Compound, Space group, System, Theory, Remark, Result, lab value
NbS2Cl2, C2/m, -, r2SCAN+D4, -, enthalpy of formation -1.28 eV per atom, -
tetragonal sodium tetrahydroborate, "P42/nmc, tetragonal", -, BEEF-vdW, -, enthalpy of formation -0.32 eV per atom, NaBH4 (Fm-3m): formation enthalpy -189 kJ/mol (298 K)
spinel cadmium selenochromite, -, -, PBE0, -, bulk modulus B_0 74 GPa, "bulk modulus 81 GPa (powder, 300 K, synchrotron XRD in helium)"
lead tetraborate, "Pmn21, orthorhombic", -, SCAN, -, V/N 8.5 A^3/atom, "volume 8.58 Å³/atom (293 K, diffraction)"
corundum-type rhodium sesquioxide, -, geometry optimized with r2SCAN, r2SCAN0, -, calculated smallest valence-to-conduction band separation at the same k-point 3.82 eV, "Rh2O3 (III, Pbca): band gap 1.2 eV"
C40 TaSi2, P6422, -, vdW-DF3-opt2, -, enthalpy of formation -0.47 eV per atom, formation enthalpy -27.9 kcal/mol (298 K)
Cr3Si-type triniobium aluminide, -, geometry optimized with r2SCAN, RPA, -, binding energy per atom relative to free atoms 6.22 eV per atom, -
manganese(II) metasilicate clinopyroxene, -, -, rev-vdW-DF2, -, V/N 11.7 A^3/atom, volume 11.39 Å³/atom (diffraction)
perovskite YTiO3, -, -, GGA-PBEsol, -, unit-cell parameter a 5.649 Å; lattice parameter b 7.576 Å; cell length c 5.264 Å, "a = 5.69, b = 7.583, c = 5.318 Å (orthorhombic perovskite (GdFeO3-type), single crystal, 20 K, Pnma setting, synchrotron single-crystal X-ray diffraction, on the paper's own axes)"
PbFeO(BO3), "Pnma, orthorhombic", -, r²SCAN, -, binding energy per atom relative to free atoms 5.49 eV per atom, -
rock-salt silver monofluoride, -, -, AM05, "the same as without the splitting, since it is a metal in AM05", maximum phonon frequency at Γ with the non-analytical term correction 174 1/cm, "zone-centre LO phonon 9.6 THz, or 320 cm⁻¹ (NaCl structure)"
NaLiHSiB3O8, P21/c, -, LDA, -, aggregate shear modulus 38.7 GPa; aggregate Young's modulus 96.0 GPa; Poisson's ratio of a randomly oriented polycrystal 0.242; elastic stiffness constant C11 122 GPa; elastic stiffness constant C12 33.0 GPa; elastic stiffness constant C13 15.9 GPa, -
tetraberyllium boride, "P4/nmm, tetragonal", -, r²SCAN, -, unit-cell parameter a 3.349 Å; cell length c 6.998 Å, "a = 3.369, c = 7.05 Å (diffraction)"
cubic trihafnium tetranitride, "I-43d, cubic", -, SCAN, -, V/N 10.6 A^3/atom, volume 10.75 Å³/atom (diffraction)
chalcopyrite copper gallium ditelluride, "I-42d, tetragonal", r2SCAN+rVV10 optimized structure, GLLB-SC, -, calculated smallest valence-to-conduction band separation at the same k-point 1.03 eV, band gap 1.23 eV (chalcopyrite)
barium copper sulfide fluoride, "P4/nmm, tetragonal", -, revPBE, -, V/N 20.0 A^3/atom, -
vanadium trichloride, "R-3, rhombohedral", -, RPBE, it relaxed far from the starting structure, unit-cell parameter a 6.360 Å; cell length c 21.555 Å, "a = 6.045, c = 17.45 Å (X-ray diffraction)"
L21 Ni2MnGa, -, -, r2SCAN+D4, -, unit-cell parameter a 5.748 Å, "a = 5.825 Å (cubic L2_1 Heusler austenite, powder, neutron diffraction)"
1T-hafnium(IV) telluride, "P-3m1, trigonal", -, r2SCAN+rVV10, -, unit-cell parameter a 3.977 Å; cell length c 6.758 Å, "a = 3.949, c = 6.651 Å (octahedral coordination)"
zinc chromite, "Fd-3m, cubic", -, "PBEsol+U, on the crystal relaxed again in that", the highest polar mode's, zone-center TO phonon frequency 606 1/cm, -
lanthanum hexaboride, "Pm-3m, cubic", -, r2SCAN+rVV10, -, V/N 10.2 A^3/atom, volume 10.26 Å³/atom (diffraction)
potassium hexafluoroyttrate, "P21/c, monoclinic", -, rVV10, -, unit-cell parameter a 6.296 Å; lattice parameter b 6.583 Å; cell length c 10.800 Å; unit-cell angle β 124.11 degrees, "a = 6.338, b = 6.543 Å (single crystal, single-crystal X-ray diffraction, on the paper's own axes)"
alpha-antimony tritelluride, -, -, "BEEF-vdW, with its ensemble's spread", -, enthalpy of formation -0.11 eV per atom, "formation enthalpy -56.5 kJ/mol (rhombohedral, 298 K)"
lithium fluoride, -, -, r²SCAN, -, binding energy per atom relative to free atoms 4.39 eV per atom, cohesive energy 4.35 eV per atom (single crystal)